* GaCo₂O₄ (space group #141): r2SCAN magnetic moment 0.00 μB/atom
* ZrGeO₄ (space group #119), at 6 GPa: AM05 volume 12.2 Å³/atom [measured: ZrGeO4 (I41/a) at ambient pressure: volume = 10.41 Å³/atom (diffraction)]
* ordered Cd₀.₅Hg₀.₅Br₂, sheet: PBE electron affinity 4.91 eV
* GdOs2AlC (space group Cmcm): PBE+U formation energy -0.30 eV/atom
* Ta₂O₅ (space group #59): PBEsol (remark: without LO-TO splitting) highest zone-center phonon 991 cm-1
* Hf₂CaBaO₆ (space group #123): PBEsol (remark: doubtful) hole mass (harmonic mean over directions) 1.275 m_e
* PbO, sheet, +1.5% biaxial strain in its plane: TPSS energy relative to the unstrained cell 2.726 meV/atom, mean in-plane stress, positive in tension 0.799 N/m
* AlB₂N₃ (space group #36): r2SCAN longest distance from B to its first shell of neighbours 1.642 Å
* ordered Sn₂.₅Ge₀.₅C₂ (space group #44): PET-MAD-S 1.6 (machine-learned potential) (remark: without LO-TO splitting) highest zone-center phonon 609 cm-1
* wurtzite InN (space group #186), -0.75% biaxial strain in the (10-10) plane: PBEsol energy relative to the unstrained cell 1.264 meV/atom, mean in-plane stress, positive in tension -1.626 GPa
* Ti4In2NO (space group P-3m1): PBEsol volume 14.0 Å³/atom
* TaTi (space group #221): PET-MAD-S 1.6 (machine-learned potential) energy relative to the P3m1 structure -42.50 meV/atom
* InPt₅As (space group #123), +3% biaxial strain in the (100) plane, other dimensions held: PBE density of states within about 0.2 eV of the Fermi level 0.242 states/eV per atom, energy relative to the unstrained cell 34.31 meV/atom, mean in-plane stress, positive in tension 9.958 GPa
* β′-ZnAu, at 10 GPa: LDA density of states within about 0.2 eV of the Fermi level 0.220 states/eV per atom, mean Fermi velocity 15.49 10⁵ m/s
* VAgO₃ (space group #227): r2SCAN hole mass (harmonic mean over directions) 0.784 m_e
* AlGaO₃ (space group #161), +3% uniaxial strain along [0001]: HSE06@PBE theoretical band gap 5.49 eV [measured: AlGaO3 (alloy, R-3c): band gap = 6.45 eV (film, XPS energy-loss onset)]